First-principles data

Formula & Symmetry & Case & Method & Result & lab value \\
\hline
Ti2Pt3 & Cmcm & - & DFT-r2SCAN & lattice parameter a 14.18 Å; cell parameter along the b axis 4.751 Å; unit-cell edge length c 4.628 Å; volumetric mass density 14.51 g/cm^3; mean nearest-neighbor separation 2.638 Å; average distance d_avg from Pt to the 12 nearest atoms 2.815 Å & - \\
HfNbCS & P-6m2 & - & DFT-r2SCAN & lattice parameter a 3.352 Å; unit-cell edge length c 11.70 Å; volumetric mass density 9.202 g/cm^3; mean nearest-neighbor separation 2.343 Å; average distance d_avg from S to the 6 nearest atoms 2.633 Å & - \\
RhNi3 & I4/mmm & - & DFT-PBEsol & lattice parameter a 3.549 Å; unit-cell edge length c 7.175 Å; volumetric mass density 10.25 g/cm^3; mean nearest-neighbor separation 2.509 Å; average distance d_avg from Ni to the 12 nearest atoms 2.519 Å & - \\
Po3Bi2 & - & 2D sheet, two layers, parallel, Po over a deeper Po & HSE06+D3 & lattice parameter a 4.463 Å; mean nearest-neighbor separation 3.166 Å; thickness between the outermost atoms 18.17 Å; center-to-center interlayer distance 10.46 Å & - \\
TiCo2Cu & P4/mmm & - & DFT-PBEsol & lattice parameter a 3.681 Å; unit-cell edge length c 3.349 Å; volumetric mass density 8.390 g/cm^3; mean nearest-neighbor separation 2.488 Å; average distance d_avg from Cu to the 12 nearest atoms 2.526 Å & - \\
Co2AsTe2 & - & 2D sheet, two layers, turned 180°, Te over Te & r2SCAN+D3(BJ) & lattice parameter a 3.588 Å; mean nearest-neighbor separation 2.451 Å; thickness between the outermost atoms 14.68 Å; center-to-center interlayer distance 9.367 Å & - \\
rhombohedral perovskite LaCuO3 & - & - & DFT-PBEsol & lattice parameter a 5.480 Å; unit-cell edge length c 13.04 Å; volumetric mass density 7.361 g/cm^3; mean nearest-neighbor separation 2.042 Å; average distance d_avg from La to the 9 nearest atoms 2.617 Å & a = 5.499, c = 13.217 Å (trigonal) \\
rhombohedral nickel carbide & - & - & DFT-r2SCAN & lattice parameter a 4.557 Å; unit-cell edge length c 12.84 Å; volumetric mass density 8.116 g/cm^3; mean nearest-neighbor separation 1.871 Å; average distance d_avg from Ni to the 2 nearest atoms 1.871 Å & a = 4.553, c = 12.92 Å (rhombohedral, hexagonal axes); Ni3C (trigonal, R-3c): density = 7.957 g/cm³ \\
Ag2AuSn & P3m1 & - & DFT-r2SCAN & lattice parameter a 3.070 Å; unit-cell edge length c 9.585 Å; volumetric mass density 11.28 g/cm^3; mean nearest-neighbor separation 2.908 Å; average distance d_avg from Sn to the 12 nearest atoms 3.081 Å & - \\
WIrCo2 & Amm2 & - & DFT-r2SCAN & lattice parameter a 4.225 Å; cell parameter along the b axis 5.298 Å; unit-cell edge length c 9.099 Å; volumetric mass density 16.11 g/cm^3; mean nearest-neighbor separation 2.571 Å; average distance d_avg from W to the 12 nearest atoms 2.626 Å & - \\
NbCoGe & Pnma & - & DFT-r2SCAN & lattice parameter a 6.312 Å; cell parameter along the b axis 3.727 Å; unit-cell edge length c 7.099 Å; volumetric mass density 8.928 g/cm^3; mean nearest-neighbor separation 2.440 Å; average distance d_avg from Ge to the 9 nearest atoms 2.531 Å & - \\
TaMo3 & Fm-3m & - & DFT-r2SCAN & lattice parameter a 6.365 Å; volumetric mass density 12.07 g/cm^3; mean nearest-neighbor separation 2.756 Å; average distance d_avg from Mo to the 8 nearest atoms 2.756 Å & - \\
In2Te & C2/m & - & DFT-PBEsol & lattice parameter a 12.95 Å; cell parameter along the b axis 4.348 Å; volumetric mass density 6.709 g/cm^3; mean nearest-neighbor separation 3.046 Å; conventional unit-cell parameter β 90.82 deg; average distance d_avg from Te to the 6 nearest atoms 3.085 Å & In2Te (phase not stated): density = 6.47 g/cm³ \\
LaCuZn2Si & Imm2 & - & DFT-r2SCAN & lattice parameter a 4.185 Å; cell parameter along the b axis 4.220 Å; unit-cell edge length c 10.30 Å; volumetric mass density 6.597 g/cm^3; mean nearest-neighbor separation 2.611 Å; average distance d_avg from Si to the 5 nearest atoms 2.465 Å & - \\
rutile germanium dioxide & - & - & DFT-r2SCAN & lattice parameter a 4.414 Å; unit-cell edge length c 2.878 Å; volumetric mass density 6.197 g/cm^3; mean nearest-neighbor separation 1.881 Å; average distance d_avg from Ge to the 6 nearest atoms 1.891 Å & a = 4.396 Å (298 K, X-ray powder diffraction), density = 6.239 g/cm³ (α, tetragonal, 293 K) \\
NiAs-type TiSe & P63/mmc & - & DFT-r2SCAN & lattice parameter a 3.427 Å; unit-cell edge length c 6.747 Å; volumetric mass density 6.140 g/cm^3; mean nearest-neighbor separation 2.600 Å; average distance d_avg from Se to the 6 nearest atoms 2.600 Å & a = 3.566, c = 6.232 Å (NiAs type) \\
RhSn2 & Cmce & - & DFT-r2SCAN & lattice parameter a 12.32 Å; cell parameter along the b axis 6.328 Å; unit-cell edge length c 6.327 Å; volumetric mass density 9.162 g/cm^3; mean nearest-neighbor separation 2.762 Å; average distance d_avg from Sn to the 4 nearest atoms 2.772 Å & RhSn2 (CoGe2 type): density = 9.39 g/cm³ (low-temperature form) \\
silicon ditelluride & Pa-3 & - & DFT-r2SCAN & lattice parameter a 6.797 Å; volumetric mass density 5.993 g/cm^3; mean nearest-neighbor separation 2.790 Å; average distance d_avg from Si to the 6 nearest atoms 2.790 Å & SiTe2 (phase not stated): density = 4.39 g/cm³ \\
Ni3Bi & Pm-3m & - & DFT-PBEsol & lattice parameter a 3.772 Å; volumetric mass density 11.92 g/cm^3; mean nearest-neighbor separation 2.667 Å; average distance d_avg from Bi to the 12 nearest atoms 2.667 Å & - \\
InGaSSe2 & - & 2D sheet, two layers, turned 180°, Se over In & r2SCAN+D3(BJ) & lattice parameter a 3.878 Å; mean nearest-neighbor separation 2.429 Å; thickness between the outermost atoms 15.72 Å; center-to-center interlayer distance 9.454 Å & - \\
Pd4Si & Cmmm & - & DFT-r2SCAN & lattice parameter a 3.986 Å; cell parameter along the b axis 9.838 Å; unit-cell edge length c 3.880 Å; volumetric mass density 9.905 g/cm^3; mean nearest-neighbor separation 2.422 Å; average distance d_avg from Pd to the 2 nearest atoms 2.425 Å & Pd4Si (amorphous): density = 10.3 g/cm³ (298 K) \\
Au2In2Sn & P3m1 & - & DFT-r2SCAN & lattice parameter a 4.450 Å; unit-cell edge length c 7.118 Å; volumetric mass density 10.10 g/cm^3; mean nearest-neighbor separation 2.820 Å; average distance d_avg from Sn to the 11 nearest atoms 3.235 Å & - \\
Ag4SbBi & F-43m & - & DFT-r2SCAN & lattice parameter a 7.987 Å; volumetric mass density 9.935 g/cm^3; mean nearest-neighbor separation 2.986 Å; average distance d_avg from Sb to the 16 nearest atoms 3.348 Å & - \\
Mg2Ga2S5 & - & 2D sheet, two layers, parallel, S over a deeper S & HSE06+D3 & lattice parameter a 3.686 Å; mean nearest-neighbor separation 2.336 Å; thickness between the outermost atoms 27.29 Å; center-to-center interlayer distance 15.28 Å & - \\
NaTiS2 & P-3m1 & - & DFT-r2SCAN & lattice parameter a 3.511 Å; unit-cell edge length c 6.782 Å; volumetric mass density 3.095 g/cm^3; mean nearest-neighbor separation 2.567 Å; average distance d_avg from Na to the 6 nearest atoms 2.818 Å & - \\
PtPdNiGa & Pmmm & - & DFT-PBEsol & lattice parameter a 3.588 Å; cell parameter along the b axis 3.860 Å; unit-cell edge length c 3.873 Å; volumetric mass density 13.31 g/cm^3; mean nearest-neighbor separation 2.635 Å; average distance d_avg from Ga to the 12 nearest atoms 2.669 Å & - \\
LaZnSi & I4_1md & - & DFT-r2SCAN & lattice parameter a 4.287 Å; unit-cell edge length c 14.67 Å; volumetric mass density 5.725 g/cm^3; mean nearest-neighbor separation 2.710 Å; average distance d_avg from Zn to the 3 nearest atoms 2.460 Å & - \\
Hf3Pt2Ni & P21/m & - & DFT-r2SCAN & lattice parameter a 5.363 Å; cell parameter along the b axis 4.255 Å; unit-cell edge length c 9.446 Å; volumetric mass density 15.28 g/cm^3; mean nearest-neighbor separation 2.711 Å; conventional unit-cell parameter β 97.17 deg & - \\
LaRhBN & P4/nmm & - & DFT-r2SCAN & lattice parameter a 3.878 Å; unit-cell edge length c 7.478 Å; volumetric mass density 7.876 g/cm^3; mean nearest-neighbor separation 1.911 Å; mean nearest-neighbour distance of N 1.467 Å & - \\
SmAgPb & P6_3mc & - & DFT-PBEsol & lattice parameter a 4.888 Å; unit-cell edge length c 7.385 Å; volumetric mass density 10.11 g/cm^3; mean nearest-neighbor separation 2.982 Å; average distance d_avg from Sm to the 14 nearest atoms 3.423 Å & - \\
GeSc2S2Te2 & Imm2 & - & DFT-r2SCAN & lattice parameter a 5.488 Å; cell parameter along the b axis 5.746 Å; unit-cell edge length c 11.18 Å; volumetric mass density 4.541 g/cm^3; mean nearest-neighbor separation 2.578 Å; average distance d_avg from Sc to the 6 nearest atoms 2.783 Å & - \\
NaInAs & C2/m & - & DFT-HSE06 & lattice parameter a 10.41 Å; cell parameter along the b axis 4.230 Å; unit-cell edge length c 7.511 Å; volumetric mass density 4.354 g/cm^3; mean nearest-neighbor separation 2.794 Å; conventional unit-cell parameter β 101.0 deg & - \\